Simulation summary

Al4PAs3 [Pmm2]
functional: r2SCAN
average volume per atom: 22.2 A^3/atom

silicon-XII
functional: GFN1-xTB (tight binding)
average volume per atom: 19.9 A^3/atom
measured: Si (Fd-3m): volume 20.02 Å³/atom (diffraction)

BAlN₂ [No. 115]
functional: PBE
average volume per atom: 8.2 A^3/atom

SnTiCa₂O₆ [No. 225]
functional: MACE-MPA-0 (machine-learned potential)
average volume per atom: 12.6 A^3/atom

CrSrSi₂ [No. 139], under an applied pressure of 4 GPa
functional: MACE-MPA-0 (machine-learned potential)
average volume per atom: 19.4 A^3/atom

CuPt₂Co₅ [No. 156]
functional: PBEsol
average volume per atom: 12.0 A^3/atom

SnNaO₃ [No. 99]
functional: SevenNet-0 (machine-learned potential)
average volume per atom: 15.4 A^3/atom

Hf₃W₂C₅ [No. 119]
functional: LDA
average volume per atom: 14.0 A^3/atom

Cd3HgS3Se [Pm], +1.5% uniaxial strain along [001]
functional: Stillinger-Weber (force field)
average volume per atom: 25.8 A^3/atom

Fe4Co3Pt [Cmmm], -2% uniaxial strain along [010]
functional: PBEsol
average volume per atom: 11.6 A^3/atom

wurtzite indium nitride
functional: MS2
average volume per atom: 15.7 A^3/atom
measured: volume 15.39 Å³/atom (diffraction)

ZnMgTe₂ [No. 156]
functional: MACE-MPA-0+D3(BJ) (machine-learned potential)
average volume per atom: 31.0 A^3/atom